SnO2, In substituting for Sn in a sheet, 14.3% In by DFT-PBE => total spin moment per cell 1 μB, maximum local spin moment 0.082 μB
beta-tin Si (I41/amd) by DFT-PBEsol => a 4.774 Å, unit-cell parameter c 2.650 Å, mass per unit volume 3.089 g/cm³, ⟨d$_{NN}$⟩ 2.477 Å, shortest interatomic distance 2.477 Å [expt.: Si (cubic, Fd-3m): density = 2.33 g/cm³ (298 K)]
WTe2 (Pmn21), sheet, 1 layer by vdW-DF2 => electronic density of states near the Fermi level (within about 0.2 eV) 0.171 states/eV per atom
HfSiS (P4/nmm), Pb substituting for Hf, under -1% of biaxial strain in the (001) plane, 1 in 8 by DFT-PBE => calculated occupied-unoccupied gap 0.000 eV
ordered Y$_3$Ta$_{0.5}$Nb$_{0.5}$O$_7$ (C2/m) by MACE-MPA-0+D3(BJ) (machine-learned potential) => formation energy per atom -3.57 eV/atom
ordered ScAl$_{0.5}$Ga$_{0.5}$O$_3$ (Cm) by DFT-PBE (remark: doubtful) => direction-averaged hole mass m$_h$ (harmonic mean) 2.177 mₑ
In2Ga2AsN3 (Pm) by revPBE (remark: doubtful: it includes the strain energy of another functional's geometry) => formation energy per atom 0.06 eV/atom
Sr$_2$CoMnO$_5$ (P4/mmm) by DFT-HSE06 => maximum local spin moment 3.459 μB
zinc-blende GaP (F-43m), (110) surface, 11.7 Å film by r2SCAN+rVV10 => electron affinity χ 4.20 eV [expt.: electron affinity = 3.45 eV (single crystal, (110) face, cleaved surface, approximate preliminary value, photoemission)]
La$_2$Au$_3$Sb (Pmm2), neutral Au-site vacancy (VAu) (next to 1 Au and 2 Sb), under +1% of biaxial strain in the (001) plane (on the ordered crystal's own axes), 24-atom cell, from the pure elements by PET-OMAD-S (machine-learned potential) => defect formation enthalpy ΔH$_f$ 0.79 eV
InSn (C2/m), (010) surface, 8.2 Å film by DFT-PBEsol => workfunction 3.94 eV
SrMg$_2$FeH$_8$ (P$\bar{3}$m1), Bi replacing Mg (BiMg), 1 in 6 by DFT-PBE (remark: doubtful) => total spin moment per cell 0.333 μB, maximum local spin moment 0.064 μB
rock-salt SnTe (Fm-3m), (110) surface, 4.5 Å film by DFT-r2SCAN => calculated direct band gap 1.098 eV [expt.: bulk SnTe (NaCl type, Fm-3m): band gap = 0.18 eV (at L)]
NaCl-type rubidium hydride by DFT-PBE => calculated E$_{gap}$ 2.89 eV [expt.: band gap = 4.91 eV (powder, optical transmission)]
ordered BiSbSe$_{0.5}$Te$_{2.5}$ (Cm), Sn replacing Bi (SnBi) (site 1 of 2), 1 in 6 by PBE+D3(BJ) => a 7.400 Å, b lattice parameter 4.266 Å, unit-cell parameter c 19.97 Å, average of the 6 shortest interatomic distances from the doping site 3.111 Å, relative change in volume per atom -0.985 %
KNiP$_3$O$_9$ (R3), neutral O-site vacancy (VO) (site 3 of 3), 28-atom cell, from the pure elements by DFT-PBE => defect formation enthalpy ΔH$_f$ 3.77 eV